DFT (PBEsol) run on alpha-MgSO₄, -1.5% biaxial strain parallel to (001) (remark: doubtful) finished: hole mass (harmonic mean over directions) = 2.003 m_e
GFN1-xTB (tight binding) run on Mo₂WNbSe₈ (Pmm2, No. 25), +1.5% biaxial strain parallel to (010) finished: volume = 19.4 Å³ per atom
DFT (r2SCAN) run on Nb₃AsP₂ (C2, No. 5), +1.6% biaxial strain parallel to (001) finished: lattice constant a = 4.855 Å, lattice constant b = 11.73 Å, lattice constant c = 7.502 Å, density = 6.815 g/cm³, mean distance to the nearest neighbour = 2.551 Å, shortest distance from P to its first shell of neighbours = 2.534 Å
optB88-vdW run on Nb₅C₆ (P6₃/mcm, No. 193) finished: density of states within about 0.4 eV of the Fermi level = 0.322 states/eV per atom
PET-OMAD-S+D3(BJ) (machine-learned potential) run on ZrS₂, 2D sheet, uniaxial Δa/a_0 = -1.5%, with a the shortest lattice vector (remark: without LO-TO splitting) finished: highest zone-center phonon = 346 cm⁻¹
rev-vdW-DF2 run on PbTiCSn (P3m1, No. 156) finished: density = 7.489 g/cm³, mean distance to the nearest neighbour = 2.362 Å, lattice constant a = 3.428 Å, lattice constant c = 25.22 Å, mean distance from the Ti site to its first shell of neighbours = 2.016 Å
DFT (LDA) run on LuKS₂ (R3̄m, No. 166), pressure: 1 GPa finished: volume = 22.6 Å³ per atom; vs experiment: LuKS2 (R-3m) at ambient pressure: volume 24.61 Å³/atom (301 K, diffraction)
DFT (PBE) run on PbSn2C3 (P3m1) (remark: doubtful: the gap is so narrow that the bands may be crossed or inverted) finished: computed band gap = 0.05 eV
DFT (PBEsol) run on Al8O8TeSe3 (C2/m) finished: volume = 15.3 Å³ per atom
DFT (PBE) run on BiHg₂Br (R3̄m, No. 166) finished: volume = 31.3 Å³ per atom
optB88-vdW run on ZrTeSe (P3m1, No. 156) finished: density of states within about 0.2 eV of the Fermi level = 0.168 states/eV per atom, mean Fermi velocity = 3.463 10⁵ m/s
DFT (PBEsol) run on TiCrN2 (P2/m) finished: magnetic moment = 0.54 μB per atom